First-principles data

r2SCAN+rVV10 gives W2B3 in R-3m a volume of 10 Å³/atom.
r2SCAN gives trigonal Zr₃Li₂N₄ in P-3m1, no. 164 a density of 5.66 g/cm³, an energy above competing phases of 159 meV/atom, a cohesive energy of 5.81 eV/atom and a states at Fermi level of 0.18 per eV per atom.
r2SCAN+rVV10 predicts that orthorhombic NiWNa₆As₄ in I222, no. 23 has a density of 4.24 g/cm³, an energy above competing phases of 61 meV/atom and a cohesive energy of 3.11 eV/atom.
HSE06 gives braggite Pt₃PdS₄ a formation energy of -0.6 eV/atom.
r2SCAN+rVV10 predicts that cubic AlSb in F-43m, no. 216 has a magnetic moment of 0.0 μB/atom.
an independent-particle absorption spectrum (r2SCAN+U, shifted to HSE06's gap) gives orthorhombic V₂Ti₂BeMgO₈ in C222₁, no. 20 (gap: HSE06, wavelength: 589, thickness: 30) a calculated height of the onset of absorption above the band gap of 0.03 eV, a refractive index at 589 nm of 2.97 and a birefringence at 589 nm of 0.234.
r2SCAN+rVV10 gives orthorhombic CdHgSb₂ in P2₁2₁2₁, no. 19 a bulk modulus of 45 GPa.
In experiments on TaC (Fm-3m), the volume is 11.04 Å³/atom (diffraction). r2SCAN+rVV10 predicts that hexagonal TaC in P6₃/mmc, no. 194 has a volume of 11 Å³/atom.
HSE06 predicts that orthorhombic Ag₂GeTe₂Se in Cmc2₁, no. 36 has a calculated band gap of 0.6 eV.
r2SCAN+D4 predicts that ZrTe2S in P21/m has a formation energy of -1.0 eV/atom.
r2SCAN gives V2MoSi in P42/mmc a bulk modulus of 228 GPa.
r2SCAN predicts that the (010) surface of Zn2Ge5N8 in Cmc21 has a surface energy of 1.2 J/m2.
r2SCAN gives tetragonal SiTe₂ in I-42d, no. 122 a bulk modulus of 17 GPa.
Boltzmann equation in PET-MAD, on a structure that the potential relaxed and DFT didn't predicts that monoclinic La₂BaAg₂Te₅ in P2₁/c, no. 14 (temperature: 300) has a share of the lattice thermal conductivity that is tunnelling between modes at 300 K by the Boltzmann equation in a learned potential of 23.38 %, a share of the heat-carrying phonons' scattering that is by four-phonon collisions at 300 K by the Boltzmann equation in a learned potential of 6.1 %, a free path beyond which half of the heat is carried at 300 K by the Boltzmann equation in a learned potential of 22.9 nm, a lattice thermal conductivity along a at 300 K by the Boltzmann equation in a learned potential of 0.54 W/(m K), a lattice thermal conductivity along b at 300 K by the Boltzmann equation in a learned potential of 0.69 W/(m K) and a lattice thermal conductivity along c at 300 K by the Boltzmann equation in a learned potential of 0.85 W/(m K).
phonons at Γ and the response to a field (r2SCAN) predicts that cubic AlIrFeTi in F-43m, no. 216 (temperature: 300, bands: hse06, carriers: electrons, doping: 19) has a static permittivity, as AMSET was given it of 44.7 and a polar phonon's effective energy of 44 meV.
r2SCAN predicts that cubic GeP₂ in Pa-3, no. 205 has a density of 4.21 g/cm³, a cohesive energy of 3.47 eV/atom and a states at Fermi level of 0.215 per eV per atom.
r2SCAN predicts that orthorhombic Nb₂TaLiNa₂O₆ in Cmcm, no. 63 has a bulk modulus of 166 GPa.
scattering in proportion to the density of states in r2SCAN with spin-orbit coupling predicts that Tl2CuZnScTe4 in R3m (temperature: 600) has a Seebeck coefficient without doping at 600 K, with scattering in proportion to the density of states of 181 μV/K.
r2SCAN+rVV10 gives orthorhombic Sb₂Se₂S in Pnma, no. 62 (temperature: 300) a lattice thermal conductivity in its best direction at 300 K by the Boltzmann equation in r2SCAN of 2.26 W/(m K), a mean lattice thermal conductivity with one isotope of each element at 300 K by the Boltzmann equation in r2SCAN of 1.16 W/(m K), a share of the heat-carrying phonons' scattering that is by four-phonon collisions at 300 K by the Boltzmann equation in r2SCAN of 12.2 % and a free path beyond which half of the heat is carried at 300 K by the Boltzmann equation in r2SCAN of 12.6 nm.
r2SCAN predicts that tetragonal Ir₂Os₂LaSrSi₄ in P-4m2, no. 115 has a magnetic moment of 0.0 μB/atom.
r2SCAN predicts that a (100)-oriented surface of tetragonal Hf₅BN₄ in I4/m, no. 87 has a surface energy of 2.2 J/m2.
As measured, LuVO4 (I41/amd) has a density of 6.266 g/cm³ (zircon-type, single crystal, 296 K, X-ray density, single-crystal X-ray diffraction). r2SCAN+U gives zircon-type LuVO4 in I41/amd a density of 6.29 g/cm³ and an energy above competing phases of -192 meV/atom.
AMSET without the carriers' screening of phonons (r2SCAN's bands fitted to HSE06's, with spin-orbit coupling) predicts that β-Ga₂Se₃ in Cc, no. 9 has a mobility of holes at 900 K by AMSET of 3 cm²/(V s), a Seebeck coefficient with 10¹⁹ holes per cm³ at 900 K by AMSET of 470 μV/K, a mobility of holes at 900 K by AMSET along the second-best axis of 2 cm²/(V s), a rate at which polar phonons scatter holes in the pure crystal at 900 K of 375.1 per ps, a share of polar phonons in the pure crystal's scattering of holes at 900 K of 90 % and a ratio of the best axis's peak power factor with holes at 900 K by AMSET to the worst axis's at that doping of 6.4.
optB86b-vdW gives rhombohedral Sb₂Te₅ in R-3m, no. 166 a magnetic moment of 0.0 μB/atom.
r2SCAN gives hexagonal Ga₂Sc₂Sr₃BaO₁₀ in P-62c, no. 190 a calculated least direct gap of 3.15 eV.
Boltzmann equation in PET-MAD, on a structure that the potential relaxed and DFT didn't predicts that tetragonal Bi₄Sn₂Au₂Pt₄Ni₄Y₅Lu₅Sb₄ in I-4, no. 82 (temperature: 300) has a share of the lattice thermal conductivity that is tunnelling between modes at 300 K by the Boltzmann equation in a learned potential of 14.00 %, a share of the heat-carrying phonons' scattering that is by four-phonon collisions at 300 K by the Boltzmann equation in a learned potential of 2.0 %, a free path beyond which half of the heat is carried at 300 K by the Boltzmann equation in a learned potential of 81.1 nm, a lattice thermal conductivity along a at 300 K by the Boltzmann equation in a learned potential of 1.85 W/(m K), a lattice thermal conductivity along b at 300 K by the Boltzmann equation in a learned potential of 1.85 W/(m K) and a lattice thermal conductivity along c at 300 K by the Boltzmann equation in a learned potential of 1.89 W/(m K).
r2SCAN predicts that orthorhombic Be₂MgO₃ in Imm2, no. 44 has a magnetic moment of 0.0 μB/atom.
r2SCAN predicts that tetragonal Ti₁₀Co₂N₅TeI₂ in P-4m2, no. 115 (remark: the magnetic order is undecided) has a largest atomic moment of 1.63 μB, a magnetisation of 0.04 T and a size of the spin polarisation at Fermi level of 12 %.
Measurements on B2O3 (amorphous) find a thermal conductivity of 0.58 W/(m K) (300 K). r2SCAN gives orthorhombic B₂O₃ in Imm2, no. 44 (temperature: 300) a lattice thermal conductivity along c at 300 K by the Boltzmann equation in r2SCAN of 100.52 W/(m K).
r2SCAN predicts that a (100)-oriented surface of cubic MoW₃ in Pm-3n, no. 223 has a work function of 4.5 eV.
r2SCAN+rVV10 gives rhombohedral Lu₃Pb₂Li₃Te₈ in R-3m, no. 166 a formation energy of -1.2 eV/atom.
r2SCAN predicts that hexagonal PdLu₂Si₃ in P6₃/mmc, no. 194 has a formation energy of -0.9 eV/atom.